Computed values

## YSc2Ga3N6 (C2, no. 5), +1% biaxial strain in the (010) plane
DFT (PBEsol) results
calculated smallest direct gap: 1.679 eV

## Ag2TiCrO4 (Imma, no. 74)
PBE+U results
volume: 12.7 Å³ per atom

## B6P (R-3m, no. 166)
DFT (PBE) results
remark: doubtful
hole mass (harmonic mean over directions): 0.716 m_e

## Ti2HgO2 (P4mm, no. 99)
MACE-MPA-0 (machine-learned potential) results
volume: 19.0 Å³ per atom

## WMoO6 (P4mm), +1% biaxial strain in the (001) plane
DFT (PBEsol) results
lattice constant a: 5.357 Å
lattice constant c: 3.930 Å
density: 5.533 g/cm³
mean distance to the nearest neighbour: 1.827 Å
shortest distance from O to its first shell of neighbours: 1.721 Å
longest distance from O to its first shell of neighbours: 1.914 Å

## ordered Sn0.5Si0.5S2 (C2, no. 5)
DFT-LDA results
lowest optical phonon at the zone centre (negative if imaginary): -54.90 cm⁻¹

## NaHgVO4 (Cmcm, no. 63)
PBE+U results
volume: 15.4 Å³ per atom

## YInTe2Cl2, sheet, +1.2% biaxial strain in its plane
revPBE results
hole mass (harmonic mean over directions): 0.762 m_e

## FeNbS2Se2 (P-6m2)
rVV10 results
density of states within about 0.2 eV of the Fermi level: 0.708 states/eV per atom
spin polarisation near the Fermi level: -16.60 %
largest spin moment on one atom: 1.631 μB

## W3MoS8, sheet, +2% uniaxial strain in its plane, at right angles to a shortest lattice vector
DFT (PBEsol) results
energy relative to the unstrained cell: 4.710 meV/atom
uniaxial stress, positive in tension: 2.722 N/m

## Ga2AlAs3 (I-4m2, no. 119)
GFN1-xTB (tight binding) results
volume: 23.2 Å³ per atom

## In3SbAs2 (P3m1, no. 156)
DFT (PBE) results
remark: doubtful
density: 5.397 g/cm³

## KTaO3 (Pm-3m)
MACE-MPA-0+D3(BJ) (machine-learned potential) results
volume: 12.9 Å³ per atom
experiment: volume 12.69 Å³/atom (298 K, diffraction)

## Cu2CoSnTe4 (C2, no. 5)
TPSS results
density of states within about 0.4 eV of the Fermi level: 0.356 states/eV per atom
largest spin moment on one atom: 2.015 μB

## NiAl3 (R-3m, no. 166)
AM05 results
density of states within about 0.2 eV of the Fermi level: 0.310 states/eV per atom
mean Fermi velocity: 6.950 10⁵ m/s

## TiO2 (P6222, no. 180)
DFT (PBEsol) results
elastic constant C33: 107.4 GPa
elastic constant C44: 8.16 GPa
Poisson's ratio (Hill average): 0.421
longitudinal speed of sound in a polycrystal: 6.573 km/s
transverse speed of sound in a polycrystal: 2.423 km/s
elastic Debye temperature: 303.6 K
experiment: TiO2 (P42/mnm): longitudinal speed of sound 9.26 km/s (Voigt-Reuss-Hill average of measured elastic constants); TiO2 (phase not stated): transverse speed of sound 5.15 km/s (isotropic average); TiO2 (rutile, P42/mnm): Poisson's ratio 0.28, Debye temperature 758 K (single crystal, calorimetric, low-temperature limit, helium range)

## Hf3Nb2N5 (R-3m, no. 166), +1% uniaxial strain along [1-100], other dimensions held
PET-OMat-S (machine-learned potential) results
energy relative to the unstrained cell: 1.511 meV/atom
uniaxial stress, positive in tension: 4.113 GPa

## PtNi2IrGe2Si2 (Pm)
DFT (PBE) results
density of states within about 0.2 eV of the Fermi level: 0.263 states/eV per atom

## alpha-cristobalite SiO2
DFT-LDA results
mean electron effective mass: 0.53 electron masses
experiment: SiO2 (amorphous): electron mass 0.5 m_e (film, tunnelling effective mass, thermally grown thin oxide, Fowler-Nordheim tunnelling)

## ordered W0.5Mo0.5Si2 (C2/m, no. 12)
DFT (PBEsol) results
shortest distance from Mo to its first shell of neighbours: 2.603 Å
longest distance from Mo to its first shell of neighbours: 2.619 Å

## ordered Al0.75Sc0.25N (P-43m, no. 215)
DFT (PBE) results
lattice constant a: 4.531 Å
density: 3.248 g/cm³
mean distance to the nearest neighbour: 1.947 Å
shortest distance from N to its first shell of neighbours: 1.931 Å
longest distance from N to its first shell of neighbours: 2.061 Å

## Cs2LiSbI6 (P4/mmm, no. 123)
PET-OMat-S (machine-learned potential) results
formation energy: -1.10 eV per atom

## ScIn4AlN6 (Cm, no. 8)
DFT (PBE) results
calculated band gap: 0.74 eV

## ordered AgAl0.5Ga0.5S2 (I-4, no. 82)
HSE06@PBE results
calculated band gap: 2.69 eV